According to PET-OMat-S (machine-learned potential), PtPdSi in F4̄3m, no. 216 has a bulk elastic modulus of 173 GPa.
According to PET-OMat-S (machine-learned potential), W₂MnFe in P4/mmm, no. 123 has a bulk elastic modulus of 233 GPa.
According to MACE-MPA-0 (machine-learned potential), ZrRuNiSi₂ in I4̄m2, no. 119 has a bulk elastic modulus of 196 GPa.
According to MACE-MPA-0+D3(BJ) (machine-learned potential), ordered Ga₀.₂Al₀.₈As in Imm2, no. 44 has a bulk elastic modulus of 87 GPa.
At the MACE-MPA-0 (machine-learned potential) level, Ni₂CuInSb in P3m1, no. 156 shows a bulk elastic modulus of 104 GPa.
At the r2SCAN+D3(BJ) level, Al2AsSb in P-4m2 shows a bulk elastic modulus of 67 GPa.
According to MACE-MPA-0 (machine-learned potential), GaLu3O6 in R3 has a bulk elastic modulus of 158 GPa.
At the GFN1-xTB (tight binding) level, ordered Si₀.₅Ge₀.₅ in Pmm2, no. 25 shows a bulk elastic modulus of 76 GPa.
At the PBE level, HfSiC₂ in P6₃mc, no. 186 shows a bulk elastic modulus of 163 GPa.
According to PBE, wurtzite magnesium telluride in P6₃mc, no. 186 has a bulk elastic modulus of 34 GPa.
In the lab, C (P63/mmc) shows a bulk modulus of 33.8 GPa (graphite, high-pressure compression). At the rev-vdW-DF2 level, 2H graphite (carbon) shows a bulk elastic modulus of 160 GPa.
At the PBEsol level, AlBNAs in R3m shows a bulk elastic modulus of 153 GPa.
At the PBE level, ordered Al₀.₅In₀.₅ in R3̄m, no. 166 shows a bulk elastic modulus of 47 GPa.
At the MACE-MPA-0 (machine-learned potential) level, Li₂VNbO₆ in Amm2, no. 38 shows a bulk elastic modulus of 61 GPa.
According to MACE-MPA-0 (machine-learned potential), Ir2NiSi6 in Immm has a bulk elastic modulus of 175 GPa.
At the vdW-DF-cx level, MgBe₂As₂ in P3̄m1, no. 164 (remark: doubtful) shows a bulk elastic modulus of 120 GPa.
Experiment gives CdTe (F-43m) a bulk modulus of 42.9 GPa. At the PET-MAD-S 1.6 (machine-learned potential) level, zinc-blende cadmium telluride in F4̄3m, no. 216 shows a bulk elastic modulus of 37 GPa.
At the PBE level, In2GaAlO6 in R3 shows a bulk elastic modulus of 162 GPa.
At the PBEsol level, WNbCN in P4/mmm, no. 123 (on the lattice of TiNbCN) shows a bulk elastic modulus of 389 GPa.
According to MACE-MPA-0 (machine-learned potential), PdFe₂ in C2/c, no. 15 has a bulk elastic modulus of 146 GPa.
In experiments on Cr (Im-3m), the bulk modulus is 160 GPa (bcc). According to LDA, bcc chromium (remark: doubtful) has a bulk elastic modulus of 314 GPa.
In the lab, BPO4 (I-4) shows a bulk modulus of 56 GPa (powder, high-pressure X-ray diffraction). According to r2SCAN, cristobalite-type boron phosphate in I4̄, no. 82 has a bulk elastic modulus of 64 GPa.
At the SevenNet-l3i5 (machine-learned potential) level, Li₆BiAsO₈ in P2, no. 3 shows a bulk elastic modulus of 83 GPa.
At the GFN1-xTB (tight binding) level, ZrTi2VC4 in Pmmm shows a bulk elastic modulus of 248 GPa.
At the MACE-MPA-0 (machine-learned potential) level, CSiO₄ in C222₁, no. 20 shows a bulk elastic modulus of 54 GPa.
At the MACE-MPA-0 (machine-learned potential) level, PbGe₃ in P6̄m2, no. 187 shows a bulk elastic modulus of 47 GPa.
At the PET-OMat-S (machine-learned potential) level, SnSi₂Ge₃ in P3m1, no. 156 shows a bulk elastic modulus of 59 GPa.
According to LDA, RuPdZn₂ in Pmm2, no. 25 has a bulk elastic modulus of 202 GPa.
According to EAM (force field), Fe8Co5Ni3 in P2/m (remark: doubtful: it relaxed to a cell whose proportions differ from the given one's by over 8%) has a bulk elastic modulus of 165 GPa.
At the EAM (force field) level, Ta₂PtCu in P4/mmm, no. 123 (remark: doubtful: it relaxed to a cell whose proportions differ from the given one's by over 8%) shows a bulk elastic modulus of 168 GPa.
At the MACE-MPA-0 (machine-learned potential) level, BiRhO2S in P4mm shows a bulk elastic modulus of 97 GPa.
According to PBE, Al4PAs3 in Amm2 has a bulk elastic modulus of 70 GPa.